{"formula": "SrCa3O4", "sg": "Pm-3m", "xc": "DFT (r2SCAN)", "depth of the hole polaron level [eV]": 1.14, "self-trapping energy of the hole polaron [eV]": 0.41}
{"formula": "Y2O2Te", "sg": "I4/mmm", "case": "(100) surface", "xc": "r²SCAN+rVV10", "VBM depth below vacuum (semi-local functional) [eV]": 4.01, "χ (semilocal DFT) [eV]": 2.58}
{"formula": "SrHfP2", "sg": "R-3m", "xc": "r²SCAN, harmonic", "frequency of the lowest-lying optic mode at the Brillouin-zone centre (r²SCAN, imaginary taken as negative) [cm-1]": 100, "highest Γ-point phonon frequency without LO-TO splitting (r2SCAN) [cm-1]": 331, "lowest r2SCAN phonon frequency at zone-boundary points q = G/2 (negative if imaginary) [cm-1]": 57, "r2SCAN imaginary soft-mode frequency (most negative value, 0 if none) [cm-1]": 0, "maximum phonon wavenumber at the r2SCAN level [cm-1]": 334, "mean vibrational frequency from the r²SCAN functional [cm-1]": 188}
{"formula": "CaNi3Sb2", "sg": "C2/m", "xc": "DFT (r2SCAN)", "remark": "the magnetic order is undecided", "magnetic moment [μ_B/atom]": 0.00}
{"formula": "MnGe2Se4", "sg": "C2/m", "xc": "r²SCAN+rVV10", "interlayer sliding barrier [meV Å⁻²]": 1.84}
{"formula": "SrTe2S", "sg": "P-421m", "xc": "r²SCAN+rVV10", "calculated band gap Eg [eV]": 0.27}
{"formula": "CdSiAsP", "sg": "I212121", "case": "neutral vacancy on the Cd sublattice", "xc": "r²SCAN+rVV10", "change in net magnetic moment per vacancy [μB]": 0.81}
{"formula": "zincblende MgSe", "xc": "G0W0 from r²SCAN (with r²SCAN's spin-orbit coupling added)", "calculated lowest direct G₀W₀ quasiparticle gap including SOC [eV]": 4.51, "calculated difference between the direct and fundamental band gaps (G0W0+SOC) [eV]": 0.00}
{"formula": "AlSiSe3", "sg": "P-31m", "case": "(0001) face", "xc": "r²SCAN+rVV10", "surface formation energy [J m-2]": 0.14}
{"formula": "MnPd7P2", "sg": "I4/mmm", "xc": "DFT (r2SCAN)", "calculated density [g/cm^3]": 9.50, "energy above the lowest-energy combination of other phases [meV per atom]": 16, "cohesive energy per atom [eV per atom]": 4.38, "electronic DOS g(EF) [per eV per atom]": 0.41}
{"formula": "LuWO4", "sg": "P2/c", "xc": "DFT (r2SCAN)", "calculated density [g/cm^3]": 9.96, "energy above the lowest-energy combination of other phases [meV per atom]": 72, "cohesive energy per atom [eV per atom]": 6.86}
{"formula": "La4N2Se3", "sg": "C2/c", "xc": "r²SCAN+rVV10", "formation energy [eV per atom]": -2.16}
{"formula": "Tl2SrO4", "sg": "Pnma", "xc": "DFT (r2SCAN)", "V/N [Å3/atom]": 14.5, "observed": "volume 14.27 Å³/atom (diffraction)"}
{"formula": "beta-TaON", "sg": "P21/c", "xc": "hybrid DFT (HSE06)", "calculated band gap Eg [eV]": 3.13, "observed": "band gap 2.4 eV (powder, diffuse reflectance)"}
{"formula": "CuCd2GaSe2S2", "sg": "Cm", "xc": "hybrid DFT (HSE06)", "calculated band gap Eg [eV]": 0.77}
{"formula": "RbBiCdTe3", "sg": "Cmcm", "xc": "r²SCAN+rVV10", "shear elastic modulus [GPa]": 14, "Young's modulus (Y) [GPa]": 34}